DFT results

At the DFT-r2SCAN level, Cd2Zn2S3Se (Fmm2) shows a lattice parameter a of 7.979 angstrom, a cell parameter along the b axis of 8.034 angstrom and a lattice parameter c of 11.53 angstrom.

At the DFT-r2SCAN level, As substituting for Se in a sheet of NbMoS3Se (1 in 6) shows a lattice parameter a of 3.293 angstrom, a cell parameter along the b axis of 5.744 angstrom, a vertical distance between the top and bottom atoms of 3.454 angstrom, an average of the 3 shortest interatomic distances from the doping site of 2.637 angstrom and a relative variation of the area per atom of -0.616 %.

According to DFT-PBEsol, monoclinic Mn2FeCoC4 (No. 5) has a lattice parameter a of 5.980 angstrom, a cell parameter along the b axis of 8.463 angstrom, a lattice parameter c of 4.232 angstrom, a density of 5.976 g cm⁻³, a mean NN distance of 1.825 angstrom and a mean interatomic distance between iron and its 4 nearest neighbouring atoms of 1.818 angstrom.

At the DFT-r2SCAN level, P substituting for S (next to 1 Cd and 3 Mg) in Mg2Cd3S3Se2 (Cm) (1 in 9) shows a lattice parameter a of 7.252 angstrom, a cell parameter along the b axis of 4.187 angstrom, a lattice parameter c of 17.21 angstrom, an average of the 4 shortest interatomic distances from the doping site of 2.576 angstrom and a change in cell volume per atom of 0.475 %.

At the DFT-PBEsol level, chlorine at the oxygen position (ClO) (2-fold site) in trigonal Rb3NaRu2O8 (No. 164) (site fraction 1/24) shows a lattice parameter a of 6.088 angstrom, a lattice parameter c of 8.011 angstrom, an average nearest-neighbor distance at the doped site of 2.494 angstrom and a change in cell volume per atom of 3.189 %.

At the DFT-PBEsol level, phosphorus at the nitrogen position (PN) in tetragonal Fe2CoCuN (No. 123) (site fraction 1/8) shows a lattice parameter a of 3.735 angstrom, a lattice parameter c of 3.697 angstrom, an average of the 6 shortest interatomic distances from the doping site of 2.151 angstrom and a change in cell volume per atom of 2.955 %.

At the DFT-r2SCAN level, tetragonal Sr2PdAg (No. 123) shows a lattice parameter a of 3.792 angstrom and a lattice parameter c of 7.618 angstrom.

At the DFT-r2SCAN level, chlorine at the oxygen position (Cl(O)) (2-fold site) in glaserite-type K3YV2O8 (with 4.17% chlorine) shows a lattice parameter a of 5.921 angstrom, a lattice parameter c of 7.756 angstrom, an average nearest-neighbor distance at the doped site of 2.257 angstrom and a change in cell volume per atom of 2.864 %.

According to DFT-HSE06, monoclinic LiSrBO3 (No. 14) has a lattice parameter a of 6.591 angstrom, a cell parameter along the b axis of 6.640 angstrom, a lattice parameter c of 7.790 angstrom and a lattice angle β of the conventional cell of 123.7 °. When it is measured, a = 6.476, b = 6.684 Å (diffraction, on the paper's own axes).

According to r²SCAN+D3(BJ), Hf2Nb2S5Te3 (Pm) has a lattice parameter a of 6.240 angstrom, a cell parameter along the b axis of 3.585 angstrom and a lattice parameter c of 13.06 angstrom.

According to DFT-r2SCAN, antiperovskite Mn4N (Pm-3m) has a lattice parameter a of 3.986 angstrom. In experiments on it, a = 3.872 Å (295 K).

According to DFT-r2SCAN, Mo substituting for W (3-fold site) in HfWN2 (P-6) (16.7% Mo) has a lattice parameter a of 5.232 angstrom, a lattice parameter c of 5.820 angstrom, an average of the 3 shortest interatomic distances from the doping site of 2.022 angstrom and a change in cell volume per atom of -0.078 %.

According to DFT-r2SCAN, trigonal NiAgCu4 (No. 164) has a lattice parameter a of 2.606 angstrom, a lattice parameter c of 12.60 angstrom, a density of 9.429 g cm⁻³, a mean NN distance of 2.513 angstrom and a shortest interatomic distance of 2.483 angstrom.

According to DFT-r2SCAN, gallium at the zinc position (GaZn) in orthorhombic La3ZnO6 (No. 36) (site fraction 1/4) has a lattice parameter a of 9.442 angstrom, a cell parameter along the b axis of 11.81 angstrom, a lattice parameter c of 5.682 angstrom, an average of the 4 shortest interatomic distances from the doping site of 1.866 angstrom and a change in cell volume per atom of -0.050 %.

At the DFT-r2SCAN level, phosphorus at the germanium position (PGe) in orthorhombic SnGeSi6 (No. 25) (site fraction 1/4) shows a lattice parameter a of 3.945 angstrom, a cell parameter along the b axis of 3.984 angstrom, a lattice parameter c of 11.10 angstrom, an average of the 4 shortest interatomic distances from the doping site of 2.359 angstrom and a change in cell volume per atom of -1.071 %.

According to DFT-r2SCAN, cobalt at the iron position (CoFe) in monoclinic CuFeI4 (No. 5) (site fraction 1/6) has a lattice parameter a of 8.810 angstrom, a cell parameter along the b axis of 11.47 angstrom, a lattice parameter c of 6.211 angstrom, an average of the 4 shortest interatomic distances from the doping site of 2.547 angstrom and a change in cell volume per atom of -0.445 %.